First-principles data

## Al4CO4 (Cmc21)
SCAN results
volume: 12.3 Å³/atom
observed: volume = 12.46 Å³/atom (diffraction)

## TiRu4In intermetallic (F-43m, No. 216)
DFT-r2SCAN results
volume: 15.6 Å³/atom

## IrAg7 intermetallic (Fm-3m, No. 225), under 12 GPa pressure
DFT-PBEsol results
volume: 15.1 Å³/atom

## Hf2Zr2C3O (R-3m), at 10 GPa
MACE-MPA-0 (machine-learned potential) results
volume: 12.2 Å³/atom

## NbCoSe2 (P-4m2), +1.2% biaxial strain in the (001) plane
DFT (LDA) results
volume: 20.0 Å³/atom

## CuAl2-type Cr2B, under 1.5 GPa pressure
DFT-r2SCAN results
volume: 9.2 Å³/atom
observed: Cr2B (I4/mcm) at ambient pressure: volume = 9.67 Å³/atom (diffraction)

## HfTa4C3N (Cm, No. 8)
PET-OMAD-S (machine-learned potential) results
volume: 12.1 Å³/atom

## chalcopyrite AgInSe2
DFT-r2SCAN results
volume: 28.1 Å³/atom
observed: volume = 27.00 Å³/atom (diffraction)

## Co2Pt intermetallic (Cmcm, No. 63), uniaxial strain ε = -3.6% along [100]
MEAM (force field) results
volume: 12.7 Å³/atom

## RbCrTe2O8 (P-3)
DFT-PBEsol results
volume: 16.8 Å³/atom

## SrAg3 intermetallic (Pmmn, No. 59)
r²SCAN+SOC results
volume: 24.3 Å³/atom

## Lu3Co2Zn (P4/mmm)
DFT-HSE06 results
remark: doubtful
volume: 20.0 Å³/atom

## Sr2MnTaO6 (Fm-3m)
DFT-r2SCAN results
volume: 12.5 Å³/atom

## ludlamite H8Fe3P2O12
r²SCAN+rVV10 results
volume: 8.8 Å³/atom
observed: volume = 8.92 Å³/atom (4 K, diffraction)

## Hf3TiP4 (P3m1)
DFT-r2SCAN results
volume: 17.3 Å³/atom

## scandium gallium nitride (Sc3Ga2N5) (I-4m2, No. 119), -2.4% (001) biaxial strain
DFT-r2SCAN results
volume: 13.0 Å³/atom

## Sc4AsSb2Bi (P2/m), at 1.5 GPa
PET-MAD-S 1.6 (machine-learned potential) results
volume: 24.1 Å³/atom

## AgAuZnSiS4 (I-4, No. 82)
PET-MAD-S 1.6 (machine-learned potential) results
volume: 20.6 Å³/atom

## MgZr2ScRu2 (I4/mmm)
DFT-PBEsol results
volume: 18.5 Å³/atom

## LiAgC2 (P-6m2), +3% biaxial strain in the (0001) plane
DFT-PBEsol results
volume: 17.1 Å³/atom

## Ba2Cu4Sn3Bi intermetallic (P-4m2, No. 115), +1% (100) biaxial strain
DFT-r2SCAN results
volume: 24.4 Å³/atom

## Tl2NbO3F (I4mm, No. 107)
DFT (LDA) results
remark: doubtful: it relaxed to a cell whose proportions differ from the given one's by over 8%
volume: 15.9 Å³/atom

## cadmium tin bromide (CdSnBr6) (R-3, No. 148)
MACE-MPA-0 (machine-learned potential) results
volume: 32.3 Å³/atom

## niobium antimonide (Nb5Sb) (Cmmm, No. 65)
optB88-vdW results
volume: 18.9 Å³/atom